Formula	Symmetry	Case	Functional	Remark	Result	measured
GeSi₂N₄	P2₁/m	(001) plane strained biaxially by +2%, remaining dimensions unchanged	HSE06@PBE	-	theoretical band gap 4.99 eV	-
lanthanum nickel aluminum oxide (La₂NiAlO₆)	P4/mmm	-	MACE-MPA-0 (machine-learned potential)	without LO-TO splitting	top optical phonon 591 cm-1	-
LaIn₂BO₆	R32	constrained to the LaGa₂BO₆ lattice	LDA	-	theoretical smallest direct gap 1.440 eV	-
tin germanide (Sn₅Ge₁₁)	P3m1	-	r²SCAN	-	volume 26.6 Å³/atom	-
ilmenite cadmium metastannate	-	-	SevenNet-l3i5 (machine-learned potential)	-	energy of formation -1.43 eV/atom	-
tantalum carbide (Ta₄C₅)	I4/m	-1% (001) biaxial strain	GGA-PBE	-	density of states within about 0.2 eV of the Fermi level 0.381 states/eV per atom; energy relative to the unstrained cell 4.339 meV/atom; mean in-plane stress, positive in tension -5.823 GPa	-
Co₃Fe intermetallic	Pm-3m	-	MS2	doubtful: it includes the strain energy of another functional's geometry	energy of formation -0.10 eV/atom	-
gallium aluminum antimonide (Ga₄Al₃Sb₇)	R3m	-	PET-OMat-S (machine-learned potential)	without LO-TO splitting	top optical phonon 316 cm-1	-
FeCoB2	P21/m	-1.6% biaxial strain in the (001) plane	GGA-PBE	-	net moment 0.28 μB/atom	-
AuCo₃Sn₄ intermetallic	C2/m	-	PET-OMat-S (machine-learned potential)	without LO-TO splitting	top optical phonon 220 cm-1	-
barium tritelluride (BaTe₃)	P-42₁m	-	PET-OMat-S (machine-learned potential)	-	energy of formation -0.89 eV/atom	-
LuAP (LuAlO₃)	Imma	shear strain of +4.5% between the [100] and [010] directions	PBE0@PBE	-	theoretical band gap 7.24 eV	-
YScPb	I4/mmm	-	GGA-PBEsol	-	volume 26.5 Å³/atom	-
graphite (carbon)	P6₃/mmc	-0.8% (0001) biaxial strain	rev-vdW-DF2	-	strain normal to the (0001) plane -0.163 %	-
SnSiGeAs₄	P2	-0.5% (001) biaxial strain	SevenNet-l3i5+D3(BJ) (machine-learned potential)	-	volume 24.1 Å³/atom	-
copper gallium aluminum oxide (CuGa₂Al₃O₈)	P1	-	HSEsol	-	theoretical band gap 1.68 eV	-
bcc vanadium	-	-	WC	-	volume 13.1 Å³/atom	volume 13.88 Å³/atom (diffraction)
barium calcium hafnium oxide (BaCaHf₂O₆)	P4/mmm	constrained to the BaSrHf₂O₆ lattice	r²SCAN	-	mean distance to the nearest neighbour 2.243 Å; mean distance from the Ca site to its 12 nearest neighbours 2.916 Å	-
AgI	Fm-3m	-	GGA-PBEsol	without LO-TO splitting	top optical phonon 67 cm-1	AgI (P63mc): highest zone-centre phonon 112 cm⁻¹ (nanostructure, Raman scattering)
AlV intermetallic	P4/mmm	-	PET-OMat-S (machine-learned potential)	-	elastic constant C11 296.8 GPa; elastic constant C12 24.24 GPa; elastic constant C13 99.02 GPa; elastic constant C33 225.3 GPa; elastic constant C44 111.2 GPa	-
Li₄Co₃OF₈	Cm	+1% (100) biaxial strain	WC	-	theoretical band gap 0.21 eV	-
Cu2O	Pn-3m	+0.8% biaxial strain in the (001) plane	mBJ	-	theoretical smallest direct gap 0.785 eV	unstrained Cu2O (Pn-3m): band gap 2.2 eV (direct)
Mg₃ZnS₂Se₂	I4/mmm	+2.25% uniaxial deformation along [100], cell otherwise fixed	HSE06@PBE	-	theoretical band gap 1.03 eV	-
titanium niobium oxide (Ti₃NbO₈)	P-4m2	-	GGA-PBEsol	-	density of states within about 0.4 eV of the Fermi level 0.394 states/eV per atom; spin polarisation near the Fermi level 45.66 %; largest spin moment on one atom 0.245 μB	-